zirconium platinum germanide (ZrPtGe) [F$\bar{4}$3m], pressure: 4 GPa / PBE0 / calculated band gap 2.38 eV
CSi$_{5}$N$_{8}$ [R$\bar{3}$m] / MACE-MPA-0 (machine-learned potential) / shear modulus (Hill average) 166.5 GPa / Young's modulus (Hill average) 420.4 GPa / elastic constant C11 623.8 GPa / elastic constant C12 153.9 GPa / elastic constant C13 106.5 GPa / elastic constant C33 671.8 GPa
AlTaCSi [R3m] / PBE / volume 13.3 Å³ per atom
praseodymium osmium phosphide (PrOs$_{4}$P$_{12}$) [Im$\bar{3}$] / PBEsol / energy of formation -0.69 eV per atom
TiWNbC2 [R3m] / PET-OMat-S (machine-learned potential) / shear modulus (Hill average) 128.1 GPa / Young's modulus (Hill average) 324.4 GPa / elastic constant C11 426.6 GPa / elastic constant C12 112.6 GPa / elastic constant C13 150.7 GPa / elastic constant C33 401.5 GPa
MgAl3 [Cmmm], +3% biaxial strain in the (001) plane / PBE (remark: doubtful) / energy relative to the unstrained cell 8.344 meV/atom
magnesium cadmium cobalt oxide (MgCdCo$_{2}$O$_{4}$) [Pm] / PBEsol (remark: not the ground state) / density of states within about 0.2 eV of the Fermi level 0.424 states/eV per atom / spin polarisation near the Fermi level -94.25 % / largest spin moment on one atom 2.509 μB
Rh-Cu compound RhCu$_{2}$ [I4/mmm] / PBE / volume 12.9 Å³ per atom
antimony sulfoiodide [Pnma], +1.5% strain applied along the [001] axis / PBE+D3(BJ) / mean electron mass 0.33 electron masses
Ga5P4As [Imm2] / SevenNet-l3i5 (machine-learned potential) / energy of formation -0.40 eV per atom
Nb-W compound NbW [P3m1] / PET-OMAD-S (machine-learned potential) / energy of formation 0.38 eV per atom
Sc$_{3}$Si$_{2}$N$_{3}$O$_{4}$ [I$\bar{4}$m2] / PBE0 / calculated band gap 3.38 eV
VSeTe, sheet, +3% uniaxial strain along a shortest lattice vector / r2SCAN+rVV10 / electron affinity 5.16 eV
SiGe [P$\bar{6}$m2] / Tersoff (force field) (remark: without LO-TO splitting) / top optical phonon 502 cm⁻¹ [measured: Si0.5Ge0.5 (diamond-type random alloy, Fd-3m): highest zone-centre phonon 490 cm⁻¹ (film, 300 K, Raman scattering)]
zirconium molybdate, 2D form / PBEsol / electron affinity 5.55 eV
GeSiO$_{4}$ [Cmmm], -1% strain applied along the [001] axis / HSE06@PBE / calculated band gap 5.01 eV
lanthanum bismuth aluminum oxide (La$_{2}$BiAlO$_{6}$) [C2/m] / r2SCAN / mean electron mass 1.10 electron masses
strontium calcium fluoride (Sr$_{2}$CaF$_{6}$) [Immm], +3.6% biaxial (001) strain at constant perpendicular cell length / r2SCAN0 / calculated band gap 9.86 eV
lithium cadmium boride (LiCdB$_{2}$) [P$\bar{6}$m2], pressure: 6 GPa / RPBE+D3 / volume 11.6 Å³ per atom
Sb$_{2}$STe$_{2}$ [R3m] / r2SCAN+rVV10 / bulk modulus 36 GPa
Ge2SSe, sheet, +0.5% uniaxial strain in its plane, at right angles to a shortest lattice vector / HSE06@PBE / ionization potential 4.47 eV
Pb$_{4}$Sn$_{2}$S$_{4}$TeSe [Amm2], under biaxial strain of +1% in the (001) plane / HSEsol / calculated smallest direct gap 1.201 eV
HfGeTe$_{4}$ [Cmc2$_{1}$], +1.5% biaxial (010) strain at constant perpendicular cell length / PBE+D3(BJ) (remark: doubtful: the gap is so narrow that the bands may be inverted) / hole mass (harmonic mean over directions) 0.339 m_e
In$_{2}$Al$_{2}$N$_{3}$P [Pmm2], under biaxial strain of +1.5% in the (001) plane / LDA / density of states within about 0.2 eV of the Fermi level 0.069 states/eV per atom